Computed values

SO2 [Aea2], at 2 GPa / HSE06+D3 / volume per atom 16.0 Å^3/atom [expt.: SO2 (Aea2) at ambient pressure: volume 18.45 Å³/atom (143 K, diffraction)]
InHg₂KSe₄ [I222] / AM05 / volume per atom 31.8 Å^3/atom
V₂CPb [P6₃/mmc] / HISS / volume per atom 14.0 Å^3/atom
NiNbTa [Ima2] / GGA-PBEsol / volume per atom 15.2 Å^3/atom
ZnCuBa₂ [R3m] / MS1 / volume per atom 38.2 Å^3/atom
Au₂InSb [R3̄m], uniaxially strained by +2.4% along [11̄00] / LDA (remark: doubtful: it relaxed to a cell whose proportions differ from the given one's by over 8%) / volume per atom 21.6 Å^3/atom
rutile NbO₂ / HSE / volume per atom 11.6 Å^3/atom [expt.: NbO2 (I41/a): volume 11.71 Å³/atom (diffraction)]
Ba₃SrS₄ [R3̄m] / AM05 / volume per atom 30.8 Å^3/atom
InY₂SbO₇ [Ama2] / MACE-MPA-0 (machine-learned potential) / volume per atom 13.3 Å^3/atom
NiFePt₂Ca₄N₂ [I4/mmm], biaxially strained by -0.8% in the (001) plane / GGA-PBEsol / volume per atom 16.7 Å^3/atom
Ta7Mo [Cmmm], -2.4% biaxial strain in the (010) plane / optPBE-vdW / volume per atom 17.7 Å^3/atom
D03 AlFe₃ / GGA-PBEsol / volume per atom 11.3 Å^3/atom
2-MnP4 [P-1] / HSE / volume per atom 14.3 Å^3/atom [expt.: volume 14.61 Å³/atom (diffraction)]
CaYSn2 [Amm2] / PET-OMAD-S (machine-learned potential) / volume per atom 27.6 Å^3/atom
PtGeTe [Pmn2₁] / HSE / volume per atom 21.3 Å^3/atom
BaSr2Zn3O6 [C2], at 4.5 GPa / BEEF-vdW / volume per atom 15.8 Å^3/atom
Rb₂Mg₂AsBi [P4mm] / MN15 / volume per atom 32.4 Å^3/atom
AlSCl [P3m1] / rVV10 / volume per atom 23.5 Å^3/atom
TiZrN₂ [P6̄m2] / LDA / volume per atom 10.3 Å^3/atom
K2AlF6 [P-3m1] / WC / volume per atom 13.5 Å^3/atom
SnCdCu₂S₂Se₂ [C2], biaxially strained by +1.5% in the (001) plane / r²SCAN / volume per atom 23.1 Å^3/atom
MoRu₄Nb [P6̄m2] / PET-OMat-S (machine-learned potential) / volume per atom 15.0 Å^3/atom
ZnMgSiO₄ [Cmc2₁] / r²SCAN / volume per atom 8.8 Å^3/atom
Al₄HgAs₄Se [R3m] / PET-OMat-S (machine-learned potential) / volume per atom 24.7 Å^3/atom